Calculated properties

monoclinic La6As3P2Se [C2/m, no. 12] was studied in r2SCAN+rVV10, where its V/N equals 28.6 Å³ per atom.

Within r²SCAN, YCrAl11 [C2/m] is found to have a V/N of 16.7 Å³ per atom.

monoclinic AuAlS2 [P2/c, no. 13] was studied in r²SCAN, where its V/N equals 18.8 Å³ per atom.

Within r²SCAN, TlBa2Cu2CmO7 [Pmm2] is found to have a V/N of 14.7 Å³ per atom.

Within r2SCAN+rVV10, trigonal BaCd2Sb2 [P-3m1, no. 164] is found to have a V/N of 32.1 Å³ per atom.

Within r²SCAN, hexagonal AcReH9 [P63/mmc, no. 194] is found to have a V/N of 9.1 Å³ per atom.

Within r2SCAN+rVV10, rhombohedral Y7RuI12 [R-3, no. 148] is found to have a V/N of 37.0 Å³ per atom.

Within r²SCAN, monoclinic Y8NiAg2 [Cm, no. 8] is found to have a V/N of 28.0 Å³ per atom.

rhombohedral Cu3CrTe3S [R3m, no. 160] was studied in r²SCAN, where its V/N equals 24.1 Å³ per atom.

Within r2SCAN+rVV10, triclinic C8H10MnN12 [P-1, no. 2] is found to have a V/N of 10.0 Å³ per atom. Experiment gives it a volume of 10.41 Å³/atom (100 K, diffraction).

orthorhombic HgZnS2 [Pmn21, no. 31] was studied in r²SCAN, where its V/N equals 22.5 Å³ per atom.

Within r2SCAN+U, monoclinic TlCoF5 [C2/c, no. 15] is found to have a V/N of 14.4 Å³ per atom.

Within r²SCAN, orthorhombic Ti3Ni4Ge2Si2 [Immm, no. 71] is found to have a V/N of 13.2 Å³ per atom.

monoclinic Zr2Cr4Ni3C3 [C2/c, no. 15] was studied in r²SCAN, where its V/N equals 11.7 Å³ per atom.

Within r2SCAN+rVV10, monoclinic C3H6Cl4CuN2O [P21/c, no. 14] is found to have a V/N of 12.8 Å³ per atom. In experiments on it, the volume is 13.40 Å³/atom (diffraction).

Within r²SCAN, TaCo2B [P21/c] is found to have a V/N of 10.7 Å³ per atom.

Within r²SCAN, tetragonal Ag2MgSiS4 [I-4, no. 82] is found to have a V/N of 21.7 Å³ per atom.

tetragonal Ta4NbW5 [P4/mmm, no. 123] was studied in r²SCAN, where its V/N equals 16.8 Å³ per atom.

Within r²SCAN, cubic Sr2TaNbO6 [Fm-3m, no. 225] is found to have a V/N of 13.2 Å³ per atom.

Within r2SCAN+rVV10, orthorhombic NaAuNpTe3 [Cmcm, no. 63] is found to have a V/N of 29.6 Å³ per atom.

Within r²SCAN, monoclinic Ba7Sr6 [Cm, no. 8] is found to have a V/N of 63.5 Å³ per atom.

tetragonal yttrium fluoroselenide [P4/nmm, no. 129] was studied in r²SCAN, where its V/N equals 17.7 Å³ per atom. Measurements on YSeF (Pnma) find a volume of 21.28 Å³/atom (diffraction).

Li3U2PuS6 [C2/m] was studied in r²SCAN, where its V/N equals 21.4 Å³ per atom.

monoclinic Ca4Ni2CuC5 [C2/m, no. 12] was studied in r²SCAN, where its V/N equals 15.8 Å³ per atom.